First-principles data

Within HSE06, SbO5As (P212121) is found to have a computed band gap of 3.97 eV.

Within HSE06, AgNiF6 (P-1) is found to have a computed band gap of 2.15 eV.

Within DD-r²SCANH with spin-orbit coupling, the copper aluminum bromide CuAlBr4 (P-42c) is found to have a computed band gap of 5.32 eV. Experiment gives it an optical gap of 4.39 eV (powder, diffuse reflectance onset).

chalcopyrite CuBSe2 was studied in HSE06, where its computed band gap equals 2.39 eV.

Within HSE06, BiLaCaSrO6 (P21) is found to have a computed band gap of 4.12 eV.

Within HSE06, monticellite (MgCaSiO4) is found to have a computed band gap of 6.55 eV.

Within DD-r²SCANH with spin-orbit coupling, Cu2ZnSiSeS3 (Pc) is found to have a computed band gap of 2.90 eV.

Eu2AsCl (R-3m) was studied in r²SCAN, where its computed band gap equals 0.00 eV.

PbFCl-type ZrOS was studied in TASK, where its computed band gap equals 1.56 eV.

Cu2MgSiSeS3 (Cm) was studied in HSE06, where its computed band gap equals 2.73 eV.

beta-SrCN2 was studied in HSE06, where its computed band gap equals 4.36 eV.

CaY3Pt2 intermetallic (Pmc21) was studied in r²SCAN+rVV10, where its computed band gap equals 0.00 eV.

Within HSE06, the strontium vanadium chloride Sr2VCl6 (P21/c) is found to have a computed band gap of 4.41 eV.

Within HSE06, the copper magnesium gallium telluride CuMgGaTe3 (C2221) is found to have a computed band gap of 1.71 eV.

the magnesium zinc telluride MgZn3Te4 (I-42m) was studied in HSE06, where its computed band gap equals 2.35 eV. In experiments on MgZn3Te4 (alloy, F-43m), the band gap is 2.4 eV (UV-vis-NIR transmittance).

Within HSE06, Ga4HgAs4S (I-4) is found to have a computed band gap of 0.98 eV.

Within HSE06, InAlTe3 (Cc) is found to have a computed band gap of 1.60 eV.

the sodium tin phosphide NaSnP (P63mc) was studied in HSE06+D3, where its computed band gap equals 1.06 eV. Measurements on it find an optical gap of 0.95 eV (from a Tauc plot for an indirect gap, at an unstated temperature, by diffuse reflectance).

Within HSE06, Ga27As25N2 (P1) is found to have a computed band gap of 0.85 eV.

Within r²SCAN, Na2ZnIn3 intermetallic (R-3m) is found to have a computed band gap of 0.00 eV.

Te2O5 (P21) was studied in HSE06, where its computed band gap equals 3.21 eV.

Within r²SCAN, CaGdPt4 (F-43m) is found to have a computed band gap of 0.00 eV.

Within r²SCAN, spinel Rh2MgO4 is found to have a computed band gap of 1.59 eV.

Within HSE06, Cd5OS4 (I-4m2) is found to have a computed band gap of 1.74 eV.

RbNaTa2O6 (P4/mmm) was studied in r²SCAN+rVV10, where its computed band gap equals 2.65 eV.

Within G0W0 with spin-orbit coupling, the calcium bismuth tantalum oxide CaBi2Ta2O9 (I4/mmm) is found to have a computed band gap of 3.15 eV.

HfO2 (Pbcn) was studied in HSE06, where its computed band gap equals 6.48 eV. As measured, HfO2 (phase not stated) has a band gap of 5.5 eV (approximate).

CaB2O4 (Pbcn) was studied in r²SCANh, where its computed band gap equals 6.87 eV.

Within r²SCAN+rVV10, LiSr3Tl (Pmmn) is found to have a computed band gap of 0.00 eV.

Within r²SCANh, La2Ca3BaSb2O12 (P1) is found to have a computed band gap of 5.59 eV.

the cesium samarium cadmium selenide CsSmCdSe3 (Cmcm) was studied in HSE06 (remark: 4f levels left out), where its computed band gap equals 3.01 eV. As measured, it has a band gap of 2.45 eV (single crystal, (001) face).

the barium iridium oxide BaIrO4 (P-1) was studied in HSE06, where its computed band gap equals 1.79 eV.